{"compound": "MoMnAl", "space_group": "I4mm, #107", "method": "HSE06", "incompressibility [GPa]": 212}
{"compound": "Ru₂CuAl₉", "space_group": "P3̄m1, #164", "method": "PET-OMat-S (machine-learned potential)", "mean atomic volume [Å^3/atom]": 14.5}
{"compound": "LiSr₂NTe", "space_group": "P4/mmm, #123", "method": "PBEsol", "Hill-averaged shear modulus G_H [GPa]": 37.63, "Young's modulus E in the Hill approximation [GPa]": 90.29, "c11 [GPa]": 110.0, "c12 [GPa]": 22.86, "c13 [GPa]": 26.77, "c33 [GPa]": 81.47}
{"compound": "Cd₄SSe₂Te", "space_group": "P4mm, #99", "method": "PBEsol", "density of states N(E) averaged over approximately E_F ± 0.2 eV [states/eV per atom]": 0.181, "Hill-averaged shear modulus G_H [GPa]": 21.41, "Young's modulus E in the Hill approximation [GPa]": 56.92, "c11 [GPa]": 101.7, "c12 [GPa]": 54.66, "c13 [GPa]": 46.91}
{"compound": "TiNbZn2", "space_group": "P4/mmm", "system": "+2% uniaxial strain along [100], other dimensions held", "method": "PBEsol", "remark": "without LO-TO splitting", "highest-frequency Γ mode without LO–TO splitting [1/cm]": 285}
{"compound": "Ti₄GeSi", "space_group": "I422, #97", "method": "r²SCAN", "out-of-plane (c-axis) ρλ product [10⁻¹⁶ Ω m²]": 12.07}
{"compound": "ZrIrAuIn", "space_group": "F4̄3m, #216", "method": "PBEsol", "ΔH_f [eV per atom]": -0.45}
{"compound": "MgZn₄Se₃Te₂", "space_group": "R3m, #160", "system": "+2% equibiaxial strain in (0001)", "method": "RS-DDH+SOC", "calculated E_g (direct) [eV]": 1.345}
{"compound": "cubic potassium borohydride", "space_group": "F4̄3m, #216", "method": "HSE06", "mean atomic volume [Å^3/atom]": 12.4, "observed": "KBH4 (P42/nmc): volume 12.01 Å³/atom (diffraction)"}
{"compound": "GaAl₄N₅", "space_group": "I4/m, #87", "method": "LDA", "remark": "doubtful: it includes the strain energy of another functional's geometry", "ΔH_f [eV per atom]": -1.32}
{"compound": "TiMo3C2N2", "space_group": "P-3m1", "method": "PBEsol", "density of states N(E) averaged over approximately E_F ± 0.2 eV [states/eV per atom]": 0.427, "Hill-averaged shear modulus G_H [GPa]": 229.0, "Young's modulus E in the Hill approximation [GPa]": 562.0, "c11 [GPa]": 605.9, "c12 [GPa]": 181.4, "c13 [GPa]": 193.4}
{"compound": "HfTiNi₂Si₈", "space_group": "P2/m, #10", "method": "r2SCAN-L", "calculated energy band gap [eV]": 0.00}
{"compound": "SrPtZnAl2", "space_group": "I4mm", "method": "vdW-DF-C09", "mean atomic volume [Å^3/atom]": 20.1}
{"compound": "half-Heusler ZrPdSn", "method": "LDA", "calculated E_g (direct) [eV]": 1.021}
{"compound": "Sc6Sn2N", "space_group": "P-3m1", "method": "r²SCAN", "ΔH_f [eV per atom]": -0.94}
{"compound": "TaMo₂Mn", "space_group": "Immm, #71", "method": "HISS", "minimum optical phonon frequency ω_min at the Γ point (imaginary modes negative) [1/cm]": 159.3}
{"compound": "Al₅N₂As₃", "space_group": "Imm2, #44", "method": "MACE-MPA-0 (machine-learned potential)", "remark": "doubtful: it relaxed to a cell whose proportions differ from the given one's by over 8%", "mean atomic volume [Å^3/atom]": 17.0}
{"compound": "Sn₂In₂Te₅", "space_group": "Cm, #8", "method": "PET-OMat-S (machine-learned potential)", "minimum optical phonon frequency ω_min at the Γ point (imaginary modes negative) [1/cm]": -32.64}
{"compound": "Mg2Zn2SeTe3", "space_group": "P-4m2", "method": "r2SCAN0", "mean atomic volume [Å^3/atom]": 29.1}
{"compound": "TlInBi₂O₈", "space_group": "C2/m, #12", "method": "BEEF-vdW", "mean atomic volume [Å^3/atom]": 16.9}
{"compound": "Ru₂SiGe₃", "space_group": "P3m1, #156", "method": "PBEsol", "mean atomic volume [Å^3/atom]": 16.5}
{"compound": "CsGeTeS₂", "space_group": "P1, #1", "method": "WC", "calculated energy band gap [eV]": 1.22}
{"compound": "SrPb₂Bi", "space_group": "P4/mmm, #123", "system": "-0.8% equibiaxial strain in (110)", "method": "sX-LDA", "calculated energy band gap [eV]": 0.00}
{"compound": "AgCu2Bi", "space_group": "Pmmn", "method": "HSE06", "density of states N(E) averaged over approximately E_F ± 0.2 eV [states/eV per atom]": 0.245}